{"formula": "tetragonal NbPtSi", "sg": "P4/nmm", "xc": "TPSS", "theoretical band gap [eV]": 0.00}
{"formula": "monoclinic ZnGa2Se3S", "sg": "Cm", "xc": "r2SCAN", "theoretical band gap [eV]": 1.69}
{"formula": "tetragonal AgCuIn2Te4", "sg": "I-42m", "case": "(001)-plane biaxial strain: +1%", "xc": "HSE06", "theoretical band gap [eV]": 0.67}
{"formula": "rhombohedral Ta4Mo", "sg": "R-3m", "case": "+0.75% axial strain in the [11-20] direction", "xc": "HSE06", "theoretical band gap [eV]": 0.00}
{"formula": "triclinic CsVOBr3Cl", "sg": "P1", "xc": "mBEEF", "theoretical band gap [eV]": 1.16}
{"formula": "beta-cristobalite SiO2", "sg": "I-42d", "case": "-1% uniaxial strain along [110]", "observed": "unstrained SiO2 (amorphous, fused silica): band gap = 9.0 eV (298 K)", "xc": "LDA", "theoretical band gap [eV]": 5.75}
{"formula": "trigonal ScPd2AgGa2", "sg": "P-3m1", "xc": "LDA", "theoretical band gap [eV]": 0.00}
{"formula": "rhombohedral ordered In0.4Al0.6P0.8Sb0.2", "sg": "R3m", "case": "(11-20)-plane biaxial strain: -1%", "xc": "DSH", "theoretical band gap [eV]": 1.25}
{"formula": "tetragonal NbCrN", "sg": "P4/nmm", "case": "shear strain of +1.5% between the [100] and [001] directions", "xc": "PBEsol+DMFT", "theoretical band gap [eV]": 0.00}
{"formula": "orthorhombic PdCu5", "sg": "Cmmm", "xc": "r2SCAN+SOC", "theoretical band gap [eV]": 0.00}
{"formula": "monoclinic Hg3SSe2", "sg": "Cc", "xc": "LDA", "theoretical band gap [eV]": 0.00}
{"formula": "Sc3InO", "sg": "Pmmm", "xc": "HISS", "theoretical band gap [eV]": 0.00}
{"formula": "Ti2CO", "sg": "P-3m1", "case": "on the lattice of Ti2CN", "xc": "HSE06", "theoretical band gap [eV]": 0.00}
{"formula": "orthorhombic TiSiO4", "sg": "Pmc2_1", "xc": "DD-r2SCANH", "theoretical band gap [eV]": 5.13}
{"formula": "BN", "sg": "P-6m2", "case": "+1.5% uniaxial strain along [0001], other dimensions held", "observed": "unstrained BN (P-6m2): optical gap = 6.04 eV (deep-UV cryogenic micro-photoluminescence of the exciton)", "xc": "GFN1-xTB (tight binding)", "theoretical band gap [eV]": 3.98}
{"formula": "rhombohedral ordered AlAs0.5Sb0.5", "sg": "R3m", "case": "+0.5% axial strain in the [11-20] direction", "xc": "CAM-B3LYP", "theoretical band gap [eV]": 3.76}
{"formula": "hexagonal ScMoC2", "sg": "P6_3/mmc", "xc": "r2SCAN+SOC", "theoretical band gap [eV]": 0.00}
{"formula": "triclinic AlGaNP", "sg": "P1", "case": "+2.25% axial strain in the [100] direction", "xc": "LDA", "theoretical band gap [eV]": 0.00}
{"formula": "rhombohedral HgBe3S2Te2", "sg": "R3m", "xc": "HSE06", "theoretical band gap [eV]": 0.00}
{"formula": "orthorhombic TiAg2", "sg": "Cmcm", "xc": "r2SCAN", "remark": "not the ground state", "theoretical band gap [eV]": 0.00}
{"formula": "monoclinic Cd2SbAsS4Br2", "sg": "Cm", "xc": "vdW-DF", "theoretical band gap [eV]": 1.24}
{"formula": "tetragonal B5N4As", "sg": "I-4", "xc": "GFN1-xTB (tight binding)", "theoretical band gap [eV]": 6.05}
{"formula": "trigonal W2MoGeC4", "sg": "P3m1", "case": "cell parameters taken from W2MoSiC4", "xc": "PBEsol", "theoretical band gap [eV]": 0.00}
{"formula": "tetragonal Zr2Si", "sg": "I4/mcm", "case": "(001)-plane biaxial strain: -0.8%", "observed": "unstrained Zr2Si (tetragonal, I4/mcm): band gap = 0 eV (metallic, no gap)", "xc": "HSE06", "theoretical band gap [eV]": 0.00}